DFT results

[DFT-HSE06] monoclinic HfO4V (P2/c, No. 13): net magnetic moment μ = 0.17 μB/atom
[DFT (LDA)] HfVSnS6 (Cm): net magnetic moment μ = 0.11 μB/atom
[DFT-PBEsol] hexagonal Al3PtTi2(10-10) surface (P6_3/mmc, No. 194), 13.4 Å film: net magnetic moment μ = 0.12 μB/atom
[HSE12s] CoAu5 (P4/mmm): net magnetic moment μ = 0.42 μB/atom
[DFT-PBEsol] TbIr2Si2 (I4/mmm), (100) surface, 8.1 Å film: net magnetic moment μ = 1.18 μB/atom
[DFT-HSE06] Co2PtPd (P4/nmm), (100) surface, 4.0 Å film: net magnetic moment μ = 1.29 μB/atom
[DFT-r2SCAN] InTi, (001)-oriented film, about 10 Å thick ({10-10} on the underlying hexagonal axes), with Cd for the outermost In: net magnetic moment μ = 0.78 μB/atom
[DFT-HSE06] hexagonal AlNi5(10-10) surface (P-62m, No. 189), 7.4 Å film: net magnetic moment μ = 0.57 μB/atom
[DFT-r2SCAN] orthorhombic Pd2V(1 0 0) surface (Immm, No. 71), 6.7 Å film (remark: doubtful): net magnetic moment μ = 0.48 μB/atom
[DFT (LDA)] As2Co2Ni3, (010)-oriented film, about 11 Å thick (on the ordered crystal's own axes): net magnetic moment μ = 0.22 μB/atom
[DFT-r2SCAN] tetragonal Au4Ti3(1 0 0) surface (I4/mmm, No. 139), 8.4 Å film: net magnetic moment μ = 0.28 μB/atom
[DFT-PBEsol] orthorhombic Co2Mg4NiRhSb4 (I222, No. 23): net magnetic moment μ = 0.14 μB/atom
[HISS] AgCu2Ru, (11-20)-oriented film, about 8 Å thick, with Mg for the outermost Ag: net magnetic moment μ = 0.38 μB/atom
[TASK] tetragonal Li3O4U (I4/mmm, No. 139): net magnetic moment μ = 0.12 μB/atom
[DFT-PBEsol] Nb5Fe (Cmmm), (100) surface, 9.1 Å film: net magnetic moment μ = 0.09 μB/atom
[WC] AlOs, (110)-oriented film, about 11 Å thick, with Fe for the outermost Os: net magnetic moment μ = 0.46 μB/atom
[HSE12] tetragonal Br2Cl4Cs2Ir(1 0 0) surface (I4/mmm, No. 139), 3.7 Å film: net magnetic moment μ = 0.11 μB/atom
[DFT-r2SCAN] Fe8N, (101)-oriented film, about 8 Å thick, with Co for the outermost Fe: net magnetic moment μ = 2.28 μB/atom
[DFT-PBEsol] Co3Ni2 (R-3m), (10-11) surface, 6.3 Å film: net magnetic moment μ = 1.31 μB/atom
[HLE16] monoclinic Br4Cl4LiMn2Na3 (Pm, No. 6): net magnetic moment μ = 0.71 μB/atom
[rev-vdW-DF2] monoclinic O5SeTiZr (Pm, No. 6): net magnetic moment μ = 0.01 μB/atom
[PBEsol+U] perovskite RbMnF3 (Pm-3m) (remark: not the ground state): net magnetic moment μ = 1.00 μB/atom
[DFT-PBEsol] NaFeO6I (P312), (11-20) surface, 10.0 Å film: net magnetic moment μ = 0.33 μB/atom
[r2SCAN+rVV10] tetragonal CrN5Ti2Zr2 (I4/mmm, No. 139): net magnetic moment μ = 0.29 μB/atom
[DFT-r2SCAN] cubic NbSnTiV(1 1 0) surface (F-43m, No. 216), 9.1 Å film (remark: doubtful): net magnetic moment μ = 0.06 μB/atom
[DFT-r2SCAN] rhombohedral IrNi(10-10) surface (R-3m, No. 166), 3.8 Å film: net magnetic moment μ = 0.93 μB/atom
[HSE12] triclinic Au2Co2NiPt3 (P-1, No. 2): net magnetic moment μ = 0.74 μB/atom
[DFT (LDA)] orthorhombic Ag3Co3Ni2 (Cmmm, No. 65): net magnetic moment μ = 0.75 μB/atom
[DFT-PBEsol] monoclinic CoPd3 (C2/m, No. 12): net magnetic moment μ = 0.73 μB/atom [measured: CoPd3 (alloy, Fm-3m): saturation moment per atom = 0.85 μB (magnetic induction)]
[DFT-PBEsol] Mg6MnGa2, (10-10) film, about 14 Å thick (on the ordered crystal's own axes), with In for the outermost Ga: net magnetic moment μ = 0.36 μB/atom
[DFT-HSE06] CaMg2Cu4, (100) film, about 13 Å thick (on the ordered crystal's own axes), with Co for the outermost Cu: net magnetic moment μ = 0.26 μB/atom
[DFT-HSE06] triclinic Ni2Pd13(1 0 0) surface (P-1, No. 2), 9.3 Å film: net magnetic moment μ = 0.49 μB/atom